With GGA-PBE, we obtain for YSc2In3N6 (Cm) (+2.4% biaxial strain in the (001) plane) a volume of 13 Å³/atom. Calculations on C15 TaV2 ((001)-plane biaxial strain: -1.5%) with GGA-PBEsol yield a volume of 14 Å³/atom. In the lab, unstrained TaV2 (Fd-3m) shows a volume of 15.29 Å³/atom (diffraction). Calculations on SiSn (P63mc) with PET-MAD-S 1.6 (machine-learned potential) yield a volume of 27 Å³/atom. Calculations on MnFePtNi (Pmm2) with MACE-MPA-0 (machine-learned potential) yield a volume of 13 Å³/atom. Calculations on cubic Zn3P2 (Pn-3m, no. 224) with GGA-PBE yield a volume of 19 Å³/atom. Measurements on Zn3P2 (P42/nmc) find a volume of 18.59 Å³/atom (diffraction). Calculations on cubic ScN with LAK yield a volume of 12 Å³/atom. Experimentally, it has a volume of 11.46 Å³/atom (diffraction). Calculations on tetragonal Re2MoO9 (P4/mmm, no. 123) (-2% uniaxial strain parallel to [110]) with GGA-PBE yield a volume of 14 Å³/atom. With GGA-PBEsol, we obtain for RuWO5 (I4mm) (at 3 GPa) a volume of 16 Å³/atom. Calculations on tetragonal Ti2Ga3 (P4/m, no. 83) with GGA-PBEsol yield a volume of 15 Å³/atom. Experimentally, it has a volume of 15.84 Å³/atom (diffraction). With GGA-PBEsol, we obtain for tetragonal WMoIrO9 (P4mm, no. 99) (under 12 GPa) a volume of 13 Å³/atom. Calculations on delta-TaN (Fm-3m, no. 225) with SCAN yield a volume of 11 Å³/atom. As measured, TaN (P6/mmm) has a volume of 11.31 Å³/atom (diffraction). Calculations on rhombohedral Mg2AsI (R3m, no. 160) (under 2 GPa) with GGA-PBE yield a volume of 30 Å³/atom.